DFT results

- NaGaSe2 (I-42d, no. 122): PET-MAD-S 1.6 (machine-learned potential) elastic tensor component C11 62.71 GPa, elastic tensor component C12 23.86 GPa, elastic tensor component C13 26.42 GPa, elastic tensor component C33 25.25 GPa, elastic tensor component C44 18.36 GPa
- LuHOSe (P21/m, no. 11): LDA (remark: doubtful: it includes the strain energy of another functional's geometry) formation energy -2.10 eV atom⁻¹
- RbNbO3 (rubidium niobate) (R3m, no. 160): GGA-PBEsol low-frequency dielectric constant 26.5; vs measured: RbNbO3 (Amm2): static permittivity 76 (powder, 200 K, dielectric measurement)
- MnNi7 (Fm-3m, no. 225), -2.25% biaxial strain in the (001) plane: HSE (remark: doubtful: the cells may be in different spin or electronic states, so their differences needn't come from the stated change) density of states within about 0.2 eV of the Fermi energy 0.415 states/eV per atom, near-EF spin polarization -42.84 %, largest single-site spin moment (m_max) 3.932 Bohr magnetons, strain energy Es 4.196 meV atom⁻¹, half-trace of the in-plane stress tensor (compression negative) -5.109 GPa
- Al3Ga2N4As (R3m): GGA-PBEsol lowest ω_opt(Γ) (< 0 if imaginary) 30.43 cm⁻¹
- NaCdPSe4 (I-4, no. 82): DSH computed band gap Eg 3.74 eV
- ScAgCuSi (F-43m, no. 216): LDA average volume per atom 14.8 Å³/atom
- ZrMoSe2Te2 (P-6m2, no. 187): rev-vdW-DF2 formation energy -0.60 eV atom⁻¹